{"compound": "Si2CGe", "space_group": "Pmn2_1, no. 31", "system": "ε_biax = +1.5% in the (001) plane, all other strains zero", "method": "DFT-PBEsol", "D(E) averaged from about 0.2 eV below to about 0.2 eV above EF [states/eV per atom]": 0.127, "strain energy [meV atom⁻¹]": 5.332, "half-trace of the in-plane stress tensor (compression negative) [GPa]": 4.023}
{"compound": "AgInAsI", "space_group": "R3m", "method": "SevenNet-l3i5 (machine-learned potential)", "bulk elastic modulus [GPa]": 32}
{"compound": "ZnMgO2", "space_group": "P-4m2, no. 115", "system": "ε_biax = +1.5% in the (001) plane, all other strains zero", "method": "DFT-r2SCAN", "remark": "without LO-TO splitting", "highest Γ-point phonon frequency [cm⁻¹]": 517}
{"compound": "TlPbI3", "space_group": "Pm-3m", "method": "DFT-r2SCAN", "volume [A^3/atom]": 50, "lab value": "TlPbI3 (Cmcm): volume 40.81 Å³/atom (diffraction)"}